compound & symmetry & case & theory & remark & volume [Å³ per atom] & observed \\
\hline
delta3-MoN & - & - & GGA-PBEsol & - & 9.8 & volume 10.01 Å³/atom (diffraction) \\
K3Li3PAs & R3m, No. 160 & +1.6% (0001) biaxial strain & PET-MAD-S 1.6 (machine-learned potential) & - & 28.0 & - \\
rhombohedral GeSe & - & - & GGA-PBEsol & - & 21.9 & GeSe (Pnma): volume 22.57 Å³/atom (diffraction) \\
MnPtNi2 & R-3m, No. 166 & - & vdW-DF & not the ground state & 13.6 & - \\